Simulation summary

AlAs by PBE+D3(BJ) → shear modulus (Hill average) 41.26 GPa, Young's modulus (Hill average) 104.0 GPa, energy relative to the Pa-3 structure -124.4 meV/atom, Poisson's ratio (Hill average) 0.261, Vickers hardness (empirical estimate) 6.231 GPa; vs observed: shear modulus = 42.4 GPa, Young's modulus = 116 GPa, Poisson's ratio = 0.3 (zincblende), Knoop hardness = 5 GPa
LaNaO6Sn2 (space group P4/mmm) by PBEsol → elastic constant C33 295.0 GPa, elastic constant C44 62.65 GPa, Poisson's ratio (Hill average) 0.287, longitudinal speed of sound in a polycrystal 6.524 km/s, transverse speed of sound in a polycrystal 3.568 km/s, elastic Debye temperature 501.1 K
FeNbSb (space group F-43m), +6.75% [001]/[110] shear strain by GW (G0W0@PBE) → calculated smallest direct gap 0.833 eV
BaO6SrTi2 (space group Amm2), in the unit cell of BaCaTi2O6 by r2SCAN (remark: doubtful) → hole mass (harmonic mean over directions) 1.204 m_e
rock-salt ZnO (space group Fm-3m), +2% biaxial strain in the (111) plane, other dimensions held by TPSS → calculated smallest direct gap 1.694 eV; vs observed: unstrained ZnO (wurtzite, P63mc): band gap = 3.37 eV (bulk)
Li2AuBi (space group Fm-3m) by PBE → density of states within about 0.2 eV of the Fermi level 0.332 states/eV per atom, mean Fermi velocity 9.950 10⁵ m/s
S7SeSn2V2 (space group P3m1), +1% [11-20] uniaxial strain by PBE+D3(BJ) → largest spin moment on one atom 1.102 μB, energy relative to the unstrained cell 0.480 meV/atom, uniaxial stress, positive in tension 0.883 GPa
NiAl3 (space group Imm2), on the lattice of TiAl3 by BLYP → density of states within about 0.2 eV of the Fermi level 0.537 states/eV per atom, mean Fermi velocity 7.385 10⁵ m/s
SSeW (space group P-3m1), ordered P-3m1 structure with 14% unlike-atom pairs by PBE+D3(BJ) → volume 18.6 Å³/atom
NaCl-type OSr by PBEsol → volume 16.9 Å³/atom; vs observed: volume = 17.01 Å³/atom (diffraction)
Ge by Tersoff (force field) (remark: without LO-TO splitting) → highest zone-center phonon frequency 330 cm-1; vs observed: highest zone-centre phonon = 301 cm⁻¹ (diamond type, Raman scattering)
O2SeY2 (space group I4/mmm), under 6 GPa pressure by HSE06 → calculated band gap 3.25 eV
InN2Y (space group C2/m) by SevenNet-0 (machine-learned potential) → lowest optical phonon at the zone centre (negative if imaginary) 87.77 cm⁻¹
CuLaS2 (space group P21/c), under 8 GPa pressure by PBEsol → hole mass (harmonic mean over directions) 0.400 m_e
AlCuTe2 (space group P3m1), under 4 GPa pressure by MACE-MPA-0 (machine-learned potential) (remark: without LO-TO splitting) → highest zone-center phonon frequency 360 cm-1
P2S3Zr3 (space group P-62m) by PBEsol → density of states within about 0.2 eV of the Fermi level 0.206 states/eV per atom
NaCl-type BaSe by AM05 → volume 35.9 Å³/atom; vs observed: volume = 35.94 Å³/atom (diffraction)
ordered HgSe0.75Te0.25 (space group P3m1) by LDA → lowest optical phonon at the zone centre (negative if imaginary) 16.93 cm⁻¹
CSi7 (space group Cm) by PBEsol → volume 17.3 Å³/atom
KCuZrS3 (space group Cmcm) by PBE (remark: doubtful) → hole mass (harmonic mean over directions) 0.554 m_e
In3NAsSb (space group P3m1), -0.8% biaxial strain in the (0001) plane by PET-MAD-S 1.6 (machine-learned potential) → energy relative to the unstrained cell 1.079 meV/atom, mean in-plane stress, positive in tension -0.831 GPa
BiCl12Cs4Ta (space group R-3m), biaxial ε_∥ = -1%, (0001) plane by WC (remark: doubtful) → mean electron effective mass 3.94 m_e
GeSb2Te4, atomically thin sheet, biaxially strained in plane by +2% by PBE → energy relative to the unstrained cell 5.329 meV/atom, mean in-plane stress, positive in tension 1.992 N/m
GeMg2O6Sn (space group Cc), biaxial ε_∥ = +1%, (100) plane by AM05 → hole mass (harmonic mean over directions) 5.091 m_e
Ga3InN6Y2 (space group P31m) by PBEsol (remark: doubtful) → hole mass (harmonic mean over directions) 3.972 m_e
Nb2Si4TiZr (space group Pmm2) by PBE (remark: doubtful) → longest distance from Si to its first shell of neighbours 3.120 Å
GeHfO8Sn2 (space group P2/m) by MACE-MPA-0+D3(BJ) (machine-learned potential) → volume 11.7 Å³/atom
Ca2V2O5 (space group Pbam), +2.4% uniaxial strain along [100], other dimensions held by PBE (remark: not the ground state) → density of states within about 0.4 eV of the Fermi level 0.509 states/eV per atom, spin polarisation near the Fermi level 70.15 %, largest spin moment on one atom 1.646 μB, energy relative to the unstrained cell 3.054 meV/atom, uniaxial stress, positive in tension 3.460 GPa
ZrSi5N8 (space group I-4), -0.8% uniaxial strain along [100] by HSE06@PBE → calculated smallest direct gap 4.570 eV
Ag2Sn3 (space group P-3m1), -3% uniaxial strain along [11-20] by PET-OMat-S (machine-learned potential) (remark: doubtful: it relaxed to a cell whose proportions differ from the given one's by over 8%) → energy relative to the unstrained cell 0.016 meV/atom, uniaxial stress, positive in tension 0.070 GPa
zinc-blende AlP (space group F-43m), biaxial ε_∥ = -0.8%, (001) plane by r2SCAN → calculated smallest direct gap 3.989 eV; vs observed: unstrained AlP (F-43m): smallest direct gap = 3.62 eV
ClTl (space group Fm-3m) by HSE06@PBE → calculated band gap 3.29 eV; vs observed: ClTl (CsCl structure, Pm-3m): band gap = 3.25 eV (4.2 K, indirect, X6+ to R6-)